DFT results

[HISS] C24H56BiI9N4 (space group #2), uniaxially strained by +3% along [010]: theoretical band-gap energy = 3.1 eV; vs lab value: unstrained C24H56BiI9N4 (P-1): optical gap 1.58 eV (absorption onset)
[DFT (r2SCAN)] YAu4In (space group #65): density of states within about 0.2 eV of the Fermi energy = 0.440 states/eV per atom
[DFT (LDA)] MnCoSn2 (space group P6/mmm), spins parallel: cell volume per atom = 17 Å³ per atom
[hybrid DFT (HSE06)] B6As5Sb (space group #8), +2% biaxial strain parallel to (001): theoretical band-gap energy = 1.3 eV
[PBEsol+DMFT] MnRu4Pb3 (space group #139), +1.6% biaxial strain parallel to (001), zero out-of-plane strain: maximum dynamically screened moment of a d shell in the paramagnetic state = 3.926 μ_B, maximum short-time (τ = 0) d-shell moment = 4.038 μ_B
[DFT (PBEsol)] Ca2Y3ScO8 (space group #8): ΔH_f = -3.4 eV per atom
[rVV10] POF (space group #4): cell volume per atom = 16 Å³ per atom
[DFT (r2SCAN)] Sn2BiSbTe5 (space group Cmc21): cell volume per atom = 37 Å³ per atom
[hybrid DFT (HSE06)] A15 V3Ge (space group Pm-3n), +2.25% shear strain between [001] and [110]: density of states within about 0.2 eV of the Fermi energy = 0.950 states/eV per atom, E(ε) − E(0) = -0.030 meV/atom, tangential stress = 0.877 GPa
[DFT (PBEsol)] Rh8AgAu (space group #10): ΔH_f = 0.1 eV per atom
[LAK] TiMo2TaSi4 (space group #25), -2.4% biaxial strain parallel to (100) (remark: doubtful): density of states within about 0.2 eV of the Fermi energy = 0.421 states/eV per atom
[DFT (PBEsol)] MnPd5 (space group Amm2), +1.5% uniaxial strain along [100], other dimensions held: theoretical band-gap energy = 0.0 eV
[DFT (PBEsol)] Ga3Al2P4Sb (space group #160), -1.5% biaxial strain parallel to (11-20): optical reflectivity at a wavelength of 589 nm = 36.55 %, refractive index at a wavelength of 589 nm = 4.033, absorption index k at 589 nm = 0.305, refractive index at a wavelength of 193 nm = 1.173, absorption index k at 193 nm = 2.714
[DFT (r2SCAN)] In2Al3As4Sb (space group Imm2), on the lattice of Ga2Al3As4Sb (remark: doubtful): directionally averaged hole effective mass (harmonic mean) = 0.376 m_e
[SCAN] TaW3C2N2 (space group #8), uniaxially strained by +0.8% along [001]: density of states within about 0.2 eV of the Fermi energy = 0.211 states/eV per atom
[DFT (PBEsol)] TaVGe (space group Imma), -1.6% uniaxial strain along [100]: cell volume per atom = 15 Å³ per atom
[SCAN+rVV10] ZrTa4Mo (space group #38), +3% biaxial strain parallel to (010): density of states within about 0.2 eV of the Fermi energy = 1.171 states/eV per atom
[hybrid DFT (HSE06)] Ga5AlP4Sb2 (space group #25): theoretical band-gap energy = 1.0 eV
[MACE-MPA-0 (machine-learned potential)] EuPdRuGe2 (space group #119): bulk elastic modulus = 88 GPa
[HISS] MgCo2AsP (space group I4mm): cell volume per atom = 13 Å³ per atom
[PET-MAD-S 1.6 (machine-learned potential)] MgSn2ZnTe4 (space group #10): cell volume per atom = 29 Å³ per atom
[hybrid DFT (HSE06)] ScIrCoGe (space group F-43m), at 20 GPa: theoretical band-gap energy = 0.0 eV
[LAK] RbK4AuAs2 (space group #166): electron effective mass m* = 0.24 m_e
[DFT (r2SCAN)] rutile ruthenium(IV) oxide, sheared by +3% between the [110] and [001] axes: density of states within about 0.2 eV of the Fermi energy = 0.510 states/eV per atom, E(ε) − E(0) = 3.560 meV/atom, tangential stress = 3.648 GPa
[LAK] BaHfSb2O8 (space group #12) (remark: doubtful): directionally averaged hole effective mass (harmonic mean) = 3.670 m_e
[hybrid DFT (HSE06)] yttrium disilicide (space group #12): polycrystalline shear wave velocity = 3.894 km s⁻¹, θ_D from the mean sound velocity = 476.3 K
[DFT (PBEsol)] BaSbAsO6 (space group #162): ΔH_f = -1.8 eV per atom
[MACE-MPA-0 (machine-learned potential)] Ba3NiRu2Ir3As6 (space group #22), +1.2% biaxial strain parallel to (100): E(ε) − E(0) = 2.622 meV/atom, mean biaxial stress (tension positive) = 1.579 GPa
[DFT (r2SCAN)] wurtzite SiGe: θ_D from the mean sound velocity = 478.1 K
[DFT (PBEsol)] rhodochrosite (manganese(II) carbonate) (space group #167), uniaxially strained by -2% along [0001]: cell volume per atom = 10 Å³ per atom; vs lab value: unstrained MnCO3 (R-3c): volume 10.32 Å³/atom (diffraction)
[DFT (PBEsol)] zinc blende cobalt mononitride: cell volume per atom = 9 Å³ per atom
[r2SCAN+D3(BJ)] rhombohedral bismuth(III) selenide, uniaxial ε_[1-100] = +3%, ε_⊥ = 0: E(ε) − E(0) = 6.541 meV/atom, uniaxial normal stress (compression negative) = 2.399 GPa